DFT results

| Formula | Symmetry | Case | Theory | Remark | V0 (LDA) [Å³ per atom] | LDA formation energy [eV/atom] | experimental value |
|---|---|---|---|---|---|---|---|
| ThS | Fm-3m | compare: mixture | DFT-LDA | - | 22.28 | -2.014 | volume = 22.93 Å³/atom (diffraction), formation enthalpy = -399.6 kJ/mol, or -2.071 eV/atom (cubic, 298 K) |
| NdFe6Ga6 | Immm | compare: mixture | DFT-LDA | 4f levels left out | 13.32 | -0.256 | - |
| Ti3S | Cmcm, No. 63 | compare: mixture | DFT-LDA | - | 14.13 | -0.987 | - |
| MgBeSi2P4 | I-4, No. 82 | compare: mixture | DFT-LDA | - | 18.17 | -0.361 | - |
| TiRu3Be8 | P3m1, No. 156 | compare: mixture | DFT-LDA | - | 9.28 | -0.426 | - |